Computed values

crystal & space group & case & method & remark & ω_max(Γ) [1/cm] & experiment \\
\hline
MoZrSe3Te & P3m1 & - & rVV10 & without LO-TO splitting & 277 & - \\
ordered Cd0.75Hg0.25S & R3m & - & GGA-PBEsol & without LO-TO splitting & 294 & - \\
ScYN2 & Pmmn & +1.5% biaxial (001) strain at constant perpendicular cell length & GGA-PBEsol & without LO-TO splitting & 562 & - \\
CdCaCs2P2 & P-4m2 & - & N12 & without LO-TO splitting & 283 & - \\
Zr2Co & I4/mmm & on the lattice of Ti2Co & GGA-PBEsol & without LO-TO splitting & 296 & - \\
α-silicon nitride & - & +2.25% [0001]/[11-20] shear strain & GGA-PBEsol & without LO-TO splitting & 1014 & unstrained Si3N4 (P31c): highest zone-centre phonon 1034 cm⁻¹ (powder, Raman spectroscopy at room temperature) \\
Zn2CdHgS3Se & Amm2 & - & LDA & without LO-TO splitting & 321 & - \\
D0a Cu3Ti & - & - & r²SCAN & without LO-TO splitting & 276 & - \\